[optB88-vdW] Ta3TiSi2 [#42] (remark: doubtful: it includes the strain energy of another functional's geometry): formation energy = -0.52 eV/atom
[rev-vdW-DF2] cadmium stannate [#55], +2.4% isotropic strain within the (100) plane: computed band gap = 0.50 eV
[r2SCAN] In2Co [#140] (remark: doubtful; without LO-TO splitting): highest phonon wavenumber at q = 0 (without LO–TO splitting) = 237 cm^-1
[MS2] Al2Ti [#10]: computed band gap = 0.00 eV
[PBEsol] strontium aluminate [#11]: lowest zone-centre optic mode frequency (negative when imaginary) = 121.2 cm^-1, average electronic part of the relative permittivity = 3.352, zero-frequency electronic refractive index (directional average) = 1.831 [lab value: SrAl2O4 (P21): refractive index 1.649 (at 589 nm, least principal value)]
[HSE03] Si7C [Pmm2], -0.8% uniaxial strain along [100]: strain energy = 0.677 meV atom⁻¹, uniaxial tensile stress (negative in compression) = -1.548 GPa
[r2SCAN] CaSrBa2O4 [#10], +1.8% [100]/[010] shear strain: mean nearest-neighbour distance = 2.570 Å, shortest O–neighbor distance in the first coordination shell = 2.514 Å, largest O–ligand distance in the first coordination shell = 2.748 Å
[LDA] IrNaS2 [#160]: computed band gap = 0.76 eV
[PBEsol] B1 yttrium nitride, +1% isotropic strain within the (001) plane (remark: doubtful: the gap is so narrow that the bands may be crossed or inverted): computed minimum direct band gap = 0.450 eV [lab value: unstrained YN (Fm-3m): smallest direct gap 1.45 eV (powder, optical absorption edge)]
[RPA@r²SCAN] TiGeO4 [#113]: formation energy = -2.49 eV/atom
[PET-OMAD-S+D3(BJ) (machine-learned potential)] zinc bromide [#137]: ω_max(Γ) of the simulation cell = 256.4 cm^-1
[PBEsol] Al2Ir [P4/mmm]: D_calc = 8.075 g cm⁻³, mean nearest-neighbour distance = 2.546 Å, mean Ir–neighbor distance (10 nearest neighbors) = 2.595 Å